rhombohedral LiS4TlZr2 (space group R-3m) / r2SCAN / atomic volume: 21 Å³/atom
monoclinic Na2ZnSiO4 (sodium zinc orthosilicate) (space group Pc) / HSE06 / atomic volume: 13 Å³/atom [measured: volume 12.51 Å³/atom (diffraction)]